PET-OMAD-S (machine-learned potential) predicts that Al<sub>2</sub>C<sub>3</sub>Hf<sub>5</sub> [R-3m] (P = 8 GPa) has a volume of 15 Å³ per atom.
TPSS gives AlBN<sub>2</sub> [R3m] a volume of 8 Å³ per atom.
SevenNet-l3i5 (machine-learned potential) predicts that InGaAl2N4 [Cm] (-2.4% uniaxial strain along [010]) has a volume of 12 Å³ per atom.
MACE-MPA-0 (machine-learned potential) gives KH2PO3Te [Cm] a volume of 18 Å³ per atom.
r²SCAN+rVV10 gives β-silver(I) telluride [P2<sub>1</sub>/c] a volume of 23 Å³ per atom. In experiments on it, the volume is 22.56 Å³/atom (297 K, diffraction).
PET-OMat-S (machine-learned potential) gives O<sub>4</sub>VW [I-4m2] a volume of 13 Å³ per atom.
SevenNet-0 (machine-learned potential) gives GeHf5N8 [Pm] a volume of 15 Å³ per atom.
PBE predicts that δ2-molybdenum mononitride (under uniaxial strain of +2.25% in the [0001] direction) has a volume of 10 Å³ per atom. Experiment gives unstrained MoN (P63mc) a volume of 10.01 Å³/atom (diffraction).
PBE+D3(BJ) gives HfS<sub>5</sub>Se<sub>3</sub>Sn<sub>3</sub> [Pm] a volume of 24 Å³ per atom.
PBE gives BePbS<sub>2</sub> [I4/mcm] a volume of 20 Å³ per atom.
LDA gives 3C-silicon carbide a volume of 10 Å³ per atom. In the lab, it shows a volume of 10.35 Å³/atom (diffraction).
vdW-DF-cx gives Cd<sub>2</sub>MgS<sub>2</sub>Se [P3m1] a volume of 26 Å³ per atom.